compound; space group; case; functional; remark; result; experiment
Sr6GeN2; C2/m; (010) surface, 5.3 Å film; r²SCAN; -; DOS near EF (about ±0.2 eV) 0.425 states/eV per atom; -
GaHg2CsTe4; I222; (001) face, 9.4 Å film; HSE; -; EA 3.37 eV; -
Al2PtCa; -; (11-20)-oriented film, about 9 Å thick (on the ordered crystal's own axes), with Ga for the outermost Al; GGA-PBEsol; -; DOS near EF (about ±0.2 eV) 0.475 states/eV per atom; -
Nb2ZrHfSi2; I4mm; Bi replacing Si (next to 4 Hf, 4 Nb and 1 Zr), 1 in 10; HISS; -; DOS near EF (about ±0.4 eV) 0.328 states/eV per atom; -
Ga3ZnY3Ge2; P31m; neutral Y vacancy, 27-atom cell; GGA-PBEsol; -; DOS near EF (about ±0.4 eV) 0.377 states/eV per atom; -
GaBa5Si2; Fmmm; -; r²SCAN; -; "unit cell dimension a 12.04 angstrom; length of lattice vector b 12.04 angstrom; cell length c 17.17 angstrom"; -
Ni5GeSi; P4/mmm; neutral Ni vacancy (11-fold site), 28-atom cell; DFT-LDA; -; DOS near EF (about ±0.4 eV) 0.468 states/eV per atom; -
L12 Ru3Nb; -; -; GGA-PBEsol; -; "DOS near EF (about ±0.2 eV) 1.067 states/eV per atom; avg. Fermi velocity vF 4.977 10⁵ m/s"; -
Rh2Co3La; Cmmm; -; PBEsol+DMFT; -; "largest long-lived d-shell local moment in the paramagnetic state 0.972 Bohr magnetons; max. instantaneous d moment 1.688 Bohr magnetons; mass enhancement factor 2.360"; -
Ba2CaRuO6; Fm-3m; -; MACE-MPA-0 (machine-learned potential); not the ground state; "polycrystalline P-wave velocity 5.636 km s⁻¹; isotropic aggregate VS 3.072 km s⁻¹; θD from elastic constants 413.5 K"; -
Al6CoRh2Ru3; Immm; (001) face, 12.5 Å film; N12; doubtful: it includes the strain energy of another functional's geometry; surface energy 2.47 J/m2; -
AlAuTi; I4mm; (100) face, 8.8 Å film; HSE; -; computed Eg 0.00 eV; -
AlPtMo5Ti; Pmm2; -; rev-vdW-DF2; -; computed Eg 0.00 eV; -
Nb3W2Mo4; P-3m1; -; GGA-PBEsol; -; bulk modulus 259 GPa; -
Hg2CdS3; Cc; -; HSE; -; computed Eg 0.92 eV; -
AuAgY2Ba2Te6; Amm2; -; HSE; doubtful: it includes the strain energy of another functional's geometry; ΔH_mix relative to BaYAgTe3 (Cmcm) and BaYAuTe3 (Cmcm) -0.250 meV per atom; -
ordered Al0.75In1.25O3; Imm2; -; r²SCAN; -; ΔHf -2.16 eV atom⁻¹; -
1T-NbSe2; P-3m1; Pb replacing Nb, 11.1% Pb; SOGGA; doubtful: a reported test of magnetic order or of stability may not show what is said of it; DOS near EF (about ±0.4 eV) 0.435 states/eV per atom; -
GaAgTe2; I-42d; Lu replacing Ag, 1 in 8; HSE; -; "computed largest Eg near the Fermi energy 1.002 eV; computed energy gap between occupied and unoccupied states 0.000 eV"; undoped GaAgTe2 (chalcopyrite, I-42d): band gap = 1.32 eV (300 K)
LuS2; C2/m; -; HSE; -; θD from elastic constants 292.4 K; -
ordered In0.25Al0.75N; R3m; (11-20) face, 6.4 Å film; HSE; -; "average nearest-neighbor distance 1.851 angstrom; slab thickness d between the centres of the outermost atoms 5.391 angstrom; smallest interatomic separation 1.775 angstrom"; -
Ca5Sr4Ba4; P-1; neutral Ca on the Ba site, 26-atom cell; GGA-PBEsol; -; DOS near EF (about ±0.4 eV) 1.518 states/eV per atom; -
Au2PtY; I-4m2; neutral Pt vacancy, 36-atom cell; GGA-PBEsol; -; DOS near EF (about ±0.4 eV) 0.341 states/eV per atom; -
Nb3Ti7; -; (100)-oriented film, about 13 Å thick (on the ordered crystal's own axes), with Zr for the outermost Ti; GGA-PBEsol; -; "average nearest-neighbor distance 2.681 angstrom; thickness t measured between outermost atomic centres 11.89 angstrom; substituent–host nearest-neighbor distance in the film 2.788 angstrom"; -
PtCs3O4; I4/mmm; (100) face, 10.1 Å film; SOGGA; -; work function 4.12 eV; -
ordered Cs0.5Rb0.5Au; Amm2; (110) face, 12.1 Å film; revTPSS; -; EA 2.16 eV; -
rock-salt InAs; Fm-3m; -; r2SCAN-L; doubtful; DOS near EF (about ±0.4 eV) 0.553 states/eV per atom; -
ordered In0.875Ga0.125Sb; Pmm2; neutral In vacancy (site 1 of 5), 32-atom cell, from the pure elements; r2SCAN+D3(BJ)-ATM; doubtful; ΔEf 2.68 eV; -
AgP2BiSe6; R-3; -; PET-OMAD-S+D3(BJ) (machine-learned potential); -; cell volume per atom 23.0 Å³ per atom; volume = 25.30 Å³/atom (293 K, diffraction)
ordered MnSi0.5Ge1.5; Amm2; -; HSE12s; not the ground state; magnetization M 0.96 Bohr magnetons per atom; -
SnC; R-3m; (11-20) face, 7.1 Å film; GGA-PBEsol; -; work function 4.08 eV; -
Ti2Mo2C3; R-3m; B substituting for C (next to 6 Ti), 1 in 12; mBEEF; -; DOS near EF (about ±0.4 eV) 0.316 states/eV per atom; -